HSE run on triclinic FeSi4P4 in #1 finished: calculated E_gap = 1.85 eV; vs measured: band gap 1.18 eV (powder, diffuse reflectance)
HSE run on monoclinic Sr3Ag2Ga7 in #12, neutral antisite Ag on the Ga sublattice (site 1 of 3), 36-atom host supercell finished: electronic DOS in a window of about ±0.4 eV centered on the Fermi energy = 0.344 states/eV per atom
HSE run on orthorhombic Sr2Au2Sb in #71, Bi incorporated on the Sb sublattice, with 16.7% bismuth finished: electronic DOS in a window of about ±0.4 eV centered on the Fermi energy = 0.408 states/eV per atom
r2SCAN+D3(BJ)-ATM run on Cs2Ag2HfSe4 in C222, neutral Hf vacancy, 36-atom cell finished: total spin moment ms of the cell = 2 Bohr magnetons, maximum spin magnetic moment on a single atom = 0.261 Bohr magnetons